Simulation summary

Sn4LiKI10 (I422) was studied in optB88-vdW, where its V/N equals 39 Å³ per atom.
RuTiSr2O6 (I4/mmm) was studied in DFT (r2SCAN), where its V/N equals 12 Å³ per atom.
silver bismuth telluride (AgBiTe2) (R3m) was studied in PET-MAD-S 1.6 (machine-learned potential), where its V/N equals 38 Å³ per atom. Experimentally, AgBiTe2 (P-3m1) has a volume of 29.89 Å³/atom (diffraction).
Ga7P2As4Sb (R3m) (under 4 GPa) was studied in PET-OMat-S (machine-learned potential), where its V/N equals 22 Å³ per atom.
Within DFT (PBEsol), Nb3Ru4Ge4 (Immm) is found to have a V/N of 15 Å³ per atom.
NaCaLuF6 (P3) was studied in DFT (PBEsol), where its V/N equals 12 Å³ per atom.
Within DFT (PBEsol), GaZr4Si (I422) (under 3 GPa) is found to have a V/N of 19 Å³ per atom.
Within DFT (r2SCAN), VGaMg2O6 (R3) is found to have a V/N of 10 Å³ per atom.
Within MACE-MPA-0 (machine-learned potential), WSr2O4 (I4/mmm) is found to have a V/N of 15 Å³ per atom.
Within DFT (r2SCAN), Sn4CuAu2Co (P3m1) is found to have a V/N of 20 Å³ per atom.
PbCu8Ca4GeAs6 (I-42m) was studied in HSE03, where its V/N equals 19 Å³ per atom.
AgCu7 (P-6m2) was studied in SevenNet-l3i5 (machine-learned potential), where its V/N equals 13 Å³ per atom.
Within DFT (PBEsol), VHfW2N4 (R3m) is found to have a V/N of 10 Å³ per atom.
Within DFT (r2SCAN), SnCoTl2Te4 (I-42m) is found to have a V/N of 33 Å³ per atom.
CdZn3Mg4Se8 (C2) ([001] axis strained uniaxially by +4.5%) was studied in DFT (r2SCAN), where its V/N equals 25 Å³ per atom.
Within hybrid DFT (HSE06), Au4W (I4/mmm) is found to have a V/N of 17 Å³ per atom.
Within SG4, Mg6Si2NF (Fm-3m) (-0.8% equibiaxial strain in (111)) is found to have a V/N of 15 Å³ per atom.
Al6AgNiRu2 (Amm2) was studied in DFT (PBEsol), where its V/N equals 14 Å³ per atom.
Within PET-MAD-S 1.6 (machine-learned potential), Rb2CaBr2I2 (I4/mmm) is found to have a V/N of 42 Å³ per atom.
Within rev-vdW-DF2, PtZr3S8 (P-3m1) is found to have a V/N of 21 Å³ per atom.
Within HSEsol, Cr2Cu2Pb2TeS5 (Pm) is found to have a V/N of 20 Å³ per atom.
Within rVV10, nickel diselenide (NiSe2) (P63mc) is found to have a V/N of 20 Å³ per atom. Experiment gives NiSe2 (Pa-3) a volume of 17.67 Å³/atom (diffraction).
Within SevenNet-l3i5 (machine-learned potential), In5GeS4 (I4/m) is found to have a V/N of 22 Å³ per atom.
GeBi2S4 (I-4m2) was studied in DFT (r2SCAN), where its V/N equals 25 Å³ per atom.